| Crystal | Symmetry | Case | Method | Remark | Result | expt. |
|---|---|---|---|---|---|---|
| In₄NP₃(11-20) surface | P3m1 | 6.0 Å film | PET-OMat-S+D3(BJ) (machine-learned potential) | - | E_surf 0.73 J/m² | - |
| Cr₃V₃Ge₂(10-10) surface | R32 | 9.4 Å film | HSEsol | doubtful: it includes the strain energy of another functional's geometry | E_surf 3.16 J/m² | - |
| Co3AgCu2 | P3m1 | - | optB88-vdW | doubtful: it includes the strain energy of another functional's geometry | formation enthalpy 0.24 eV atom⁻¹ | - |
| silver zinc phosphate(100) surface | I-4 | 10.2 Å film | r2SCAN+rVV10 | - | EA 4.69 eV | - |
| Li₂SiSe₃ | Cmc2₁ | - | HSE | - | conduction-band effective mass 0.52 m₀ | - |
| RhNb | P2/m | gold atom occupying a rhodium lattice site (AuRh) (site 2 of 2), 1 in 12 | GGA-PBEsol | - | substitutional energy 0.37 eV | - |
| Pd₂B | Pnnm | titanium atom occupying a palladium lattice site (TiPd), 1 in 16 | r²SCAN | - | substitutional energy 0.26 eV | - |
| CsBF4 | Pnma | (010) surface, 8.7 Å film | LDA | doubtful: it includes the strain energy of another functional's geometry | E_surf 0.22 J/m² | - |
| MnSrTeO₆(11-20) surface | P312 | 7.6 Å film | r2SCAN+rVV10 | - | IP 6.19 eV | - |
| Hg₃CdTe₄ | P-4m2 | neutral mercury vacancy (VHg) (site 2 of 2), 32-atom cell, from the pure elements | GGA-PBEsol | - | E_form 1.52 eV | - |
| InTi₃Mg₂ | Amm2 | - | GGA-PBEsol | - | average volume per atom 18.7 Å3/atom | - |
| Bi₂CaO₄(001) surface | C2/m | 18.3 Å film | SCAN | doubtful: it includes the strain energy of another functional's geometry | E_surf 0.28 J/m² | - |
| Hf₂Ge | I4/mcm | titanium atom occupying a hafnium lattice site (TiHf), 1 in 16 | HSE | - | substitutional energy 0.36 eV | - |
| Sc3RuAl2 | P4/mmm | neutral Sc-on-Al antisite, 24-atom cell, from the pure elements | r2SCAN+SOC | - | E_form 1.62 eV | - |
| Fe₂CeP₂ | I4/mmm | - | r²SCAN | - | average DOS within approximately ±0.4 eV of the Fermi level 1.020 states/eV per atom | - |
| rubidium silanide(110) surface | P2₁/m | 14.0 Å film | r²SCAN | - | computed minimum direct energy gap 2.770 eV | - |
| GaIn₂AlP₃Sb | Pm | - | r²SCAN | - | conduction-band effective mass 0.13 m₀ | - |
| MnIrCl6 | C2 | sheet, 1 layer | r2SCAN+rVV10 | - | cleavage energy 0.23 J/m² | - |
| CrB-type ZrAl | Cmcm | Ta substituting for Zr, 1 in 12 | r2SCAN+SOC | - | average DOS within approximately ±0.4 eV of the Fermi level 0.631 states/eV per atom | - |
| Th3N4 | R-3m | - | TASK | - | computed largest gap near E_F 2.273 eV; computed E_LUMO − E_HOMO 2.273 eV | band gap = 1.7 eV |
| VMg₄O₅(001) surface | I4/m | 6.4 Å film | HSE | not the ground state | computed band gap 1.54 eV | - |
| AlGa₃Sb₄ | Pm | neutral antimony vacancy (VSb) (site 2 of 4), 32-atom cell | r2SCAN+D4 | - | computed E_LUMO − E_HOMO 0.000 eV | - |
| manganese monoboride | Cmcm | - | r2SCAN+rVV10 | - | average DOS within approximately ±0.4 eV of the Fermi level 0.348 states/eV per atom; spin polarization around the Fermi energy 8.42 %; maximum local spin moment 2.213 Bohr magnetons | - |
| Mg2CdZnTe4 | R3m | - | GGA-PBEsol | - | average volume per atom 32.1 Å3/atom | - |
| AlInZr₂ | Pmmm | - | SG4 | - | average DOS within approximately ±0.2 eV of the Fermi level 0.743 states/eV per atom; mean Fermi speed 3.995 10⁵ m/s; modulus of rigidity (Hill average) 53.52 GPa; VRH Young's modulus 137.7 GPa; polycrystalline Poisson's ratio ν (Hill average) 0.286; v_L (polycrystal) 5.166 km/s | - |
| HfZrIr6 | P4/mmm | W substituting for Zr, 1 in 4 | HISS | - | average DOS within approximately ±0.4 eV of the Fermi level 0.353 states/eV per atom | - |
| GaRh₉W₂ | P4/mmm | - | HSE | - | average DOS within approximately ±0.4 eV of the Fermi level 0.402 states/eV per atom | - |
| NiCo₄(010) surface | Immm | 3.5 Å film | TM | - | average DOS within approximately ±0.2 eV of the Fermi level 1.024 states/eV per atom; spin polarization around the Fermi energy -69.25 %; maximum local spin moment 1.846 Bohr magnetons | - |
| Ba₅As₂(001) surface | C2/c | 8.6 Å film | GGA-PBEsol | - | E_surf 0.47 J/m² | - |
| TaZr₂Se₆ | P-1 | bromine atom occupying a selenium lattice site (BrSe) (next to 2 Ta and 1 Zr), 1 in 24 | r²SCAN | doubtful: it includes the strain energy of another functional's geometry | substitutional energy -0.46 eV | - |
| ZnLaCa | I4mm | - | r²SCAN | - | average volume per atom 30.6 Å3/atom | - |
| wurtzite-stannite copper cadmium germanium sulfide | Pmn2₁ | - | HSE | - | computed largest gap near E_F 1.734 eV; computed E_LUMO − E_HOMO 1.734 eV | band gap = 2.0 eV (wurtz-stannite, 300 K, average or recommended value) |